Computed values

* Fe2Mn3Si3 (P6_3/mcm), (10-12)-oriented surface: r2SCAN meta-GGA work function 4.45 eV
* Zr2Ag3F14 (C2/m), (1 0 0)-oriented surface: r2SCAN meta-GGA ionization energy 8.13 eV
* AlFeMn (P4/nmm): r2SCAN meta-GGA gain of a spin spiral over the lowest collinear order 0.0 meV per magnetic atom, share of a twist's cost that competing couplings take away 15 %, angle from collinear of the spiral's nearest spins that turn 0.00 °, twist of the spin spiral 0 ° per nm
* FeV12Ge3 (Pmmm): r2SCAN meta-GGA magnetic moment 0.04 μB per atom
* AlCdAgTe3 (C222_1), (1 1 0)-oriented surface: r2SCAN+rVV10 ionization energy 5.35 eV
* ZnLiBO3 (Cc): HSE06 hybrid DFT calculated band gap 5.60 eV
* GaPtHf (P-62c): r2SCAN meta-GGA volume 17.2 Å³ per atom
* LiCaSb (Pnma), (210) surface: r2SCAN meta-GGA surface energy 0.67 J/m²
* cubic K2SnCl6 (Fm-3m): r2SCAN+rVV10 formation energy -1.79 eV per atom; vs experiment: formation enthalpy = -362.9 kcal/mol, or -1.749 eV/atom (single crystal)
* AlSiTe (R-3m): r2SCAN+rVV10 volume 27.1 Å³ per atom
* CdBeSi2N4 (I-4): r2SCAN meta-GGA formation energy -0.90 eV per atom
* Ir4Mn (I4/m), (1 2 1)-oriented surface: DFT (PBEsol) surface energy 2.63 J/m²
* Mg2SiO4 (P-3m1): r2SCAN meta-GGA shear modulus 74 GPa, Young's modulus 186 GPa; vs experiment: Mg2SiO4 (Pnma): Young's modulus = 198 GPa (296 K, from the bulk modulus and Poisson's ratio measured by Chung); Mg2SiO4 (α (olivine), Pnma): shear modulus = 82 GPa
* Mo2N (I41/amd), (001) surface: r2SCAN meta-GGA surface energy 1.96 J/m²
* anti-K2NiF4-type Ca4Sb2O: diffusion Monte Carlo on cohesion (with LDA's fixed nodes) cohesive energy by diffusion Monte Carlo 4.00 eV per atom
* InN (F-43m): r2SCAN+rVV10 bulk modulus 143 GPa; vs experiment: InN (wurtzite, P63mc): bulk modulus = 139 GPa (X-ray)
* C14 Laves phase Tc2Sc: r2SCAN meta-GGA volume 16.8 Å³ per atom
* chalcopyrite BeSiP2: r2SCAN meta-GGA formation energy -0.45 eV per atom
* andalusite-type Al2GeO5: derived from DFT (r2SCAN) band gap of the r2SCAN run from which G0W0 starts 4.56 eV
* AlIn3P4 (I-42m): HSE06 hybrid DFT calculated least direct gap 2.05 eV, calculated band gap with spin-orbit coupling 2.01 eV; vs experiment: AlIn3P4 (alloy, P63mc): band gap = 2.05 eV (nanostructure, 300 K, cathodoluminescence)
* AgGaTe2 (I-42d): DFT (PBEsol) density 6.02 g/cm³, energy above competing phases -28 meV/atom; vs experiment: density = 6.08 g/cm³ (chalcopyrite, 298 K)
* Bi2NiTi4 (I4/mcm): r2SCAN meta-GGA magnetic moment 0.00 μB per atom
* hexavanadium tridecaoxide (C2/m): r2SCAN+U density 3.92 g/cm³, energy above competing phases -2 meV/atom, states at Fermi level 0.10 per eV per atom; vs experiment: density = 3.9 g/cm³ (monoclinic)
* scheelite calcium tungsten oxide: r2SCAN+U bulk modulus 85 GPa; vs experiment: bulk modulus = 78 GPa